{"compound": "S", "space_group": "P3221", "system": "(0001) in-plane biaxial strain of +1.5%", "method": "PBEsol+D3", "volume [Å³/atom]": 22.2, "measured": "unstrained S (Fddd): volume 25.52 Å³/atom (diffraction)"}
{"compound": "Cr3NiAl2C", "space_group": "Fd-3m", "method": "PBE", "volume [Å³/atom]": 11.4}
{"compound": "ZrWTe8", "space_group": "P422", "system": "(110) in-plane biaxial strain of -1%", "method": "PET-MAD-S 1.6 (machine-learned potential)", "volume [Å³/atom]": 30.3}
{"compound": "TiSi2N4", "space_group": "I-42d", "method": "PBE", "volume [Å³/atom]": 10.7}
{"compound": "Si9Ge3N16", "space_group": "P1", "system": "(100) in-plane biaxial strain of -1.5%", "method": "GFN1-xTB (tight binding)", "volume [Å³/atom]": 11.6}
{"compound": "NiPdSi2", "space_group": "P21", "system": "+3% biaxial strain in the (100) plane", "method": "PET-OMat-S (machine-learned potential)", "volume [Å³/atom]": 13.3}
{"compound": "Pb2ZrNbO6", "space_group": "I4mm", "method": "PBEsol", "volume [Å³/atom]": 13.8}
{"compound": "rock-salt YSb", "method": "r²SCAN", "volume [Å³/atom]": 29.8, "measured": "volume 29.28 Å³/atom (diffraction)"}
{"compound": "gamma-CuI", "space_group": "F-43m", "method": "PBEsol+D3(BJ)", "volume [Å³/atom]": 25.3, "measured": "volume 29.08 Å³/atom (diffraction)"}
{"compound": "ZrSi3CGe3", "space_group": "Pmm2", "method": "PBEsol", "volume [Å³/atom]": 19.5}
{"compound": "Ti3GaO6", "space_group": "R3", "method": "SevenNet-l3i5 (machine-learned potential)", "volume [Å³/atom]": 10.6}
{"compound": "Tl2InGaSe4", "space_group": "I-42m", "method": "PBEsol", "volume [Å³/atom]": 26.1}
{"compound": "In4NAsSb2", "space_group": "R3m", "method": "LDA", "volume [Å³/atom]": 27.0}
{"compound": "YNi2P2", "space_group": "I4/mmm", "method": "PBEsol", "volume [Å³/atom]": 13.6}
{"compound": "RbMg4ScAs4", "space_group": "P2/m", "method": "PBEsol", "volume [Å³/atom]": 23.3}
{"compound": "cubic SrMnO3", "method": "PBEsol", "volume [Å³/atom]": 10.7, "measured": "SrMnO3 (P63/mmc): volume 11.64 Å³/atom (diffraction)"}
{"compound": "HfZr2TiO8", "space_group": "P-4m2", "system": "at 16 GPa", "method": "r²SCAN", "volume [Å³/atom]": 10.1}
{"compound": "HfFe3", "space_group": "R-3m", "method": "PET-OMat-S (machine-learned potential)", "volume [Å³/atom]": 13.7}
{"compound": "Pr2Co2Al", "space_group": "C2/c", "method": "PBE", "volume [Å³/atom]": 20.3, "measured": "volume 20.27 Å³/atom (diffraction)"}
{"compound": "NaLiNb2O6", "space_group": "R3", "system": "at 1.5 GPa", "method": "MACE-MPA-0 (machine-learned potential)", "volume [Å³/atom]": 11.8}
{"compound": "HgZnSSe", "space_group": "Pmm2", "method": "Stillinger-Weber (force field)", "volume [Å³/atom]": 23.9}
{"compound": "Ba3Fe3In2", "space_group": "P63/mmc", "method": "PBE", "volume [Å³/atom]": 29.0}
{"compound": "Pb2SiSe4", "space_group": "P21/c", "system": "under uniaxial strain of +1% in the [001] direction", "method": "MACE-MPA-0 (machine-learned potential)", "volume [Å³/atom]": 31.0, "measured": "unstrained Pb2SiSe4 (P21/c): volume 27.97 Å³/atom (diffraction)"}
{"compound": "GaN", "system": "at 9 GPa", "method": "GFN1-xTB (tight binding)", "volume [Å³/atom]": 12.0, "measured": "GaN (P63mc) at ambient pressure: volume 11.52 Å³/atom (diffraction)"}
{"compound": "Hf2ZrVSe8", "space_group": "P-3m1", "method": "PBE+D3(BJ)", "volume [Å³/atom]": 22.9}
{"compound": "B2NP", "space_group": "Cmm2", "system": "at 3 GPa", "method": "GFN1-xTB (tight binding)", "volume [Å³/atom]": 11.6}
{"compound": "RbLiTe2", "space_group": "P63/mmc", "system": "at 1.5 GPa", "method": "PBE", "volume [Å³/atom]": 35.5}
{"compound": "KLiTa2O6", "space_group": "R32", "method": "PBE", "volume [Å³/atom]": 12.4}
{"compound": "LiSbTe2", "space_group": "R-3m", "method": "vdW-DF-cx", "volume [Å³/atom]": 27.7}
{"compound": "WMoO6", "space_group": "Pmm2", "system": "(010) in-plane biaxial strain of +0.5%", "method": "PET-OMat-S (machine-learned potential)", "volume [Å³/atom]": 14.4}
{"compound": "LaLuAl2O6", "space_group": "I-42m", "system": "(001) in-plane biaxial strain of +3%", "method": "PBE", "volume [Å³/atom]": 11.1}
{"compound": "EuCo9Si4", "space_group": "I4/mcm", "method": "PBE+U", "volume [Å³/atom]": 12.3}